Calculated properties

DFT (PBEsol) run on VLuS₄ [C2/c], at the lattice parameters of LuNbS₄ (remark: without LO-TO splitting) finished: maximum zone-center phonon frequency (no LO-TO splitting) = 397 cm⁻¹
DFT (PBEsol) run on ZnAl2O4 spinel [Fd-3m], -2.25% uniaxial strain along [111], other dimensions held (remark: without LO-TO splitting) finished: maximum zone-center phonon frequency (no LO-TO splitting) = 774 cm⁻¹; vs lab value: unstrained ZnAl2O4 (Fd-3m): highest zone-centre phonon 758 cm⁻¹ (single crystal, Raman)
r²SCAN-L run on SnZrBr₈ [P2] finished: calculated minimum direct band gap = 1.895 eV
r2SCAN meta-GGA run on ScRbC₂S₄O₂ [P1̄] (remark: doubtful) finished: direction-averaged hole mass mh (harmonic mean) = 1.111 m0
EAM (force field) run on W₄TaAl [Cmmm] (remark: without LO-TO splitting) finished: maximum zone-center phonon frequency (no LO-TO splitting) = 291 cm⁻¹
DFT (PBEsol) run on AlPdPt₂ [P4/mbm] finished: ΔEf = -0.68 eV/atom
r2SCAN meta-GGA run on PtCoGe [F4̄3m] finished: volume = 14.7 Å³ per atom
DFT (PBEsol) run on Hf₄ScN₄ [I4/m] finished: bulk modulus B = 223 GPa
AM05 run on Au₂Mg₂Ba [I4/mmm] finished: volume = 24.7 Å³ per atom
HSE06 hybrid DFT run on AgHg2Cu3 [P-3m1] finished: ΔEf = 0.05 eV/atom
DFT (PBEsol) run on ScPt2Ga4 [R-3m] finished: ΔEf = -0.77 eV/atom
PET-OMat-S (machine-learned potential) run on Fe₂TlNaTe₄ [C2] (remark: doubtful: it relaxed to a cell whose proportions differ from the given one's by over 8%) finished: volume = 30.7 Å³ per atom
HSE06 hybrid DFT run on Ti4C3 [I4/mmm] finished: calculated E_gap = 0.00 eV
HISS run on Pt₆Co₂FeHf₃ [C2/m] (remark: doubtful) finished: volume = 15.5 Å³ per atom
r2SCAN meta-GGA run on Cu₄Sc₃YSi₄ [C2/m] finished: average nearest-neighbor distance around Y (CN = 12) = 2.998 Å, average nearest-neighbor distance around Sc (CN = 12) = 2.896 Å
PET-OMAD-S (machine-learned potential) run on Na2Li2SrP2 [R-3m] finished: minimum optical phonon frequency ω_min at the Γ point (imaginary modes negative) = 105.7 cm⁻¹